Computed values

Ba3ZrSn2O9 (space group P-3m1), on the lattice of Sr3ZrSn2O9 / LDA / calculated bandgap energy 2.66 eV
rock-salt hafnium nitride (space group No. 225) / BLYP / volume per atom 12.1 A^3/atom; vs lab value: volume = 11.53 Å³/atom (diffraction)
WMo2Si6 (space group No. 21), +0.5% equibiaxial strain in (010) / GGA-PBEsol / calculated bandgap energy 0.00 eV
η-AuSn4 (space group No. 68), -0.8% equibiaxial strain in (010) / PET-OMAD-S (machine-learned potential) / E(ε) − E(0) 0.743 meV atom⁻¹ / mean biaxial stress (tension positive) -0.607 GPa
EuPdSn (space group No. 62) / PBE+U / lattice constant a 7.650 angstrom / b-axis length 4.770 angstrom / c 8.130 angstrom
cubic BaTiO3 (space group Pm-3m), -3.6% uniaxial strain along [110] / LDA / hole conductivity effective mass (directional harmonic mean) 0.554 m_0 / E(ε) − E(0) 16.81 meV atom⁻¹ / uniaxial tensile stress (negative in compression) -12.21 GPa
Cd2SSe (space group No. 156), +2.25% equibiaxial strain in (11-20) / GGA-PBEsol / lattice constant a 4.251 angstrom / c 28.07 angstrom / crystallographic density Dx 5.201 g/cm³ / average nearest-neighbor distance ⟨dNN⟩ 2.571 angstrom / distance from cadmium to the closest atom in its first coordination shell 2.543 angstrom / longest Cd bond length in the first coordination shell 2.662 angstrom
cubic perovskite lanthanum chromite / GGA-PBEsol (remark: not the ground state) / net magnetization 0.60 μB per atom